Calculated properties

formula	space group	case	expt.	method	remark	result
PZT 50/50	P4mm	-	-	SevenNet-0 (machine-learned potential)	-	energy relative to the Pmm2 phase -9.29 meV/atom
PbSnO2	-	sheet, +1.5% uniaxial strain along a shortest lattice vector, other dimensions held	-	r2SCAN meta-GGA	doubtful	ionisation energy 6.00 eV
ordered Sn0.5Si0.5Pb2	P3m1	-	-	GGA-PBE	-	volume per atom 38.3 Å3/atom
PtPdSe4	P21/c	(010)-plane biaxial strain: -3%, cell clamped out of plane	-	GGA-PBEsol	-	mean nearest-neighbor separation 2.411 Å; minimum distance from Pd to its nearest neighbors 2.427 Å; first-shell Pd bond distance (max.) 2.434 Å
Ti2SiGe	Pmmm	-1% uniaxial strain along [001]	-	GGA-PBEsol	-	first-shell Ge bond distance (max.) 2.867 Å; mean strain normal to the load axis 0.296 %
molybdenum sulfide selenide	P-3m1	-	-	rev-vdW-DF2	-	volume per atom 19.3 Å3/atom
WGeSi	I4mm	-	-	GGA-PBE	without LO-TO splitting	maximum zone-center phonon frequency (no LO-TO splitting) 357 cm-1
Zn2PBr	R3m	+3.38% shear, axes [11-20] and [1-100]	-	PBE+D3(BJ)	-	strain-induced change in total energy 2.133 meV/atom; shear stress 0.908 GPa
alpha-WB	I41/amd	-1% uniaxial strain along [110]	unstrained WB (I41/amd): volume = 10.27 Å³/atom (diffraction)	SevenNet-0 (machine-learned potential)	-	volume per atom 10.5 Å3/atom
GeSc2Se2Te2	I-4m2	+0.8% biaxial strain parallel to (001)	-	GGA-PBEsol	-	volume per atom 25.8 Å3/atom
ordered Sn0.25Si0.75	P3m1	under an applied pressure of 1.5 GPa	-	DFT-LDA	-	near-Fermi-level density of states (DOS, window half-width ≈ 0.4 eV) 0.137 states/eV per atom
InCuH2O2	C2	-	-	GGA-PBEsol	-	volume per atom 11.4 Å3/atom
Ta3NbC4	R-3m	-1.5% biaxial strain in the (0001) plane	-	DFT-LDA	-	volume per atom 10.6 Å3/atom
vacancy-ordered double perovskite Cs2TeCl6	Fm-3m	-1% uniaxial strain along [110]	-	GGA-PBEsol	doubtful	electron band mass 0.61 m_0
TaSeS	P-6m2	-	-	DFT-LDA	doubtful	near-Fermi-level density of states (DOS, window half-width ≈ 0.4 eV) 0.638 states/eV per atom
Li3Cd	Fm-3m	same cell size and shape as Li3Au	-	DFT-LDA	-	mean nearest-neighbor separation 2.642 Å; Cd-site bond length averaged over the 8 nearest neighbours 2.642 Å
HfMgZn4	Pmma	-	-	GGA-PBE	-	volume per atom 16.6 Å3/atom
Nd2O3	P-3m1	+0.5% biaxial strain in the (0001) plane	unstrained Nd2O3 (P-3m1): density = 7.24 g/cm³; unstrained Nd2O3 (hexagonal La2O3 type, P-3m1): a = 3.831, c = 5.991 Å (299 K)	GGA-PBEsol	-	lattice parameter a 3.772 Å; c 5.883 Å; ρ_calc 7.709 g/cm3; mean nearest-neighbor separation 2.338 Å; minimum distance from O to its nearest neighbors 2.270 Å; first-shell O bond distance (max.) 2.609 Å
MoReTe4	P-6m2	at 3 GPa	-	GGA-PBE	-	largest single-site spin moment (m_max) 0.556 μ_B
TlGa2AlP4	Pm	-	-	HSE06@PBE	-	calculated Eg (direct) 1.374 eV
TaNb3P4	R-3m	-	-	MACE-MPA-0 (machine-learned potential)	-	bulk modulus K 155 GPa
Ta3Nb3CN5	Cm	-	-	PET-OMAD-S (machine-learned potential)	-	volume per atom 10.5 Å3/atom
In2GaAl2N5	R3m	-	-	PBE+D3(BJ)	doubtful: it includes the strain energy of another functional's geometry	E_f -0.73 eV per atom
InGaAlN3	Cm	-2.4% biaxial strain parallel to (010)	-	PET-OMat-S (machine-learned potential)	-	strain-induced change in total energy 14.34 meV/atom; ⟨σ∥⟩ (tension positive) -7.550 GPa
Sn5CdO6	Pmm2	+1% biaxial strain parallel to (001)	-	PBE+D3(BJ)	doubtful	near-Fermi-level density of states (DOS, window half-width ≈ 0.4 eV) 0.122 states/eV per atom
LuScTa2O8	C2	-	-	GGA-PBE	-	direction-averaged hole mass mh (harmonic mean) 2.095 m_0; Hill shear modulus 63.67 GPa; Young's modulus (Voigt–Reuss–Hill average) 168.3 GPa
MnCoTe2	Pmma	-3% biaxial strain parallel to (001)	-	GGA-PBEsol	doubtful	strain-induced change in total energy 16.62 meV/atom
In3Ga3S2Se4	Cm	under uniaxial strain of -1% in the [100] direction	-	r2SCAN+D3(BJ)	-	first-shell Se bond distance (max.) 2.632 Å; mean strain normal to the load axis 0.120 %
magnesium tin nitride	R3m	same cell size and shape as MgGeN2	unstrained MgSnN2 (alloy, Fm-3m): band gap = 2.3 eV	r2SCAN meta-GGA	-	calculated electronic band gap 0.68 eV
In2GaAlN4	P3m1	P3m1 order with 30% unlike pairs	-	GGA-PBEsol	-	calculated electronic band gap 0.46 eV
TaAl	P4/mmm	-	-	PBE+rVV10L	-	volume per atom 16.7 Å3/atom
ZrTiSiGe	Pm	at 8 GPa	-	PET-OMAD-S (machine-learned potential)	-	volume per atom 15.4 Å3/atom